In experiments on Co (A1, Fm-3m), the band gap is 0 eV (metallic, no gap). β-cobalt (parallel spins) was studied in HSE06, where its calculated bandgap energy equals 0.00 eV.
Within HSE06, Ba2CoNbO6 (Fm-3m) (keeping the Sr2CoNbO6 lattice) (remark: doubtful: two programs disagree under PBEsol) is found to have a calculated bandgap energy of 3.69 eV.
A free-standing 2D crystal of Sn2SeTe (-1.2% in-plane biaxial strain) was studied in r2SCAN-L, where its calculated bandgap energy equals 0.58 eV.
U3RuRh2Sn3 (P-6) was studied in BEEF-vdW, where its calculated bandgap energy equals 0.00 eV.
Within HSE06, Sc2VAsO8 (Amm2) (+2.25% (001) biaxial strain) is found to have a calculated bandgap energy of 4.92 eV.
In the lab, unstrained CdO (Fm-3m) shows an optical gap of 2.5 eV. CdO (Fm-3m) (+1% biaxial strain in the (001) plane) was studied in HSE06, where its calculated bandgap energy equals 0.81 eV.
RbCu4Bi3 (P4/mmm) was studied in HSE06, where its calculated bandgap energy equals 0.00 eV.
Within LDA, Ru4IrCo (P3m1) (uniaxial strain ε = -1.6% along [11-20]) is found to have a calculated bandgap energy of 0.00 eV.
Within HSE06, Sr2LaNbO6 (C2/m) is found to have a calculated bandgap energy of 4.72 eV.
Hf2PtSe3Te3 (Cm) (uniaxial strain ε = +1.6% along [100]) was studied in rev-vdW-DF2, where its calculated bandgap energy equals 0.26 eV.
Within HSE06, Sn5STe4 (Imm2) (8 GPa) is found to have a calculated bandgap energy of 0.00 eV.
Within optB86b-vdW, BaMn2Sn2 (I4/mmm) is found to have a calculated bandgap energy of 0.00 eV.
C5H8NO3PS (P21/c) (3 GPa) was studied in DD-r2SCANH, where its calculated bandgap energy equals 5.25 eV.
Within vdW-DF-cx, Lu2IrCo (P4/mmm) is found to have a calculated bandgap energy of 0.00 eV.
LuS2 (P21/c) was studied in BEEF-vdW, where its calculated bandgap energy equals 0.40 eV.
CsBrCl2 (P63/mmc) (+1% biaxial strain in the (0001) plane) was studied in PBEsol, where its calculated bandgap energy equals 2.59 eV.
LaLuCu2O4 (P-3m1) was studied in DSH, where its calculated bandgap energy equals 4.84 eV.
NaCaScF6 (P3) (keeping the NaCaYF6 lattice) was studied in HSE06, where its calculated bandgap energy equals 8.49 eV.
WPt7 (I4/mmm) was studied in LAK, where its calculated bandgap energy equals 0.00 eV.
TiCrIrZn (F-43m) (under uniaxial strain of -3% in the [001] direction, other dimensions fixed) was studied in WC, where its calculated bandgap energy equals 0.00 eV.
MgPdPtGe2 (I-4m2) was studied in HSE12, where its calculated bandgap energy equals 0.00 eV.
Within OFR2, C10H10Cl2CdN6O2 (P-1) (1 GPa) is found to have a calculated bandgap energy of 2.45 eV.
Within DD-r2SCANH, AlAu3O6 (C2/m) (+1% uniaxial strain along [010], other dimensions held) is found to have a calculated bandgap energy of 2.25 eV.
When PbCu2O2 (C2/c) is measured, the band gap is 1.7 eV (powder, optical measurement). Within mBJ, PbCu2O2 (I41/amd) is found to have a calculated bandgap energy of 0.81 eV.
Ti3Cu4 (I4/mmm) (+2.4% biaxial strain in the (001) plane) was studied in PBEsol, where its calculated bandgap energy equals 0.00 eV.
Within HSE06+D3(BJ), C8H10P2 (P21/c) (1 GPa) is found to have a calculated bandgap energy of 4.31 eV.
In experiments on unstrained Xe (solid), the band gap is 9.28 eV (Wannier exciton series limit, exciton absorption spectra). Within HSE06+D3, xenon (P63/mmc) (-2.4% (0001) biaxial strain) is found to have a calculated bandgap energy of 7.36 eV.
Ba2MnP2O8 (C2/m) (+1.6% (001) biaxial strain) was studied in HSE06, where its calculated bandgap energy equals 3.66 eV.
SrAuBi (P63/mmc) was studied in HSE06, where its calculated bandgap energy equals 0.00 eV.
Within HSE06, NpIr2Si2 (P4/nmm) (uniaxial strain ε = +0.75% along [001]) (remark: not the ground state) is found to have a calculated bandgap energy of 0.00 eV.
Within r2SCAN, Hf2Ti2In (Pmmm) (-1% biaxial strain in the (001) plane) is found to have a calculated bandgap energy of 0.00 eV.
Within OFR2, Y3Sc3P2As3Sb (Cm) is found to have a calculated bandgap energy of 0.00 eV.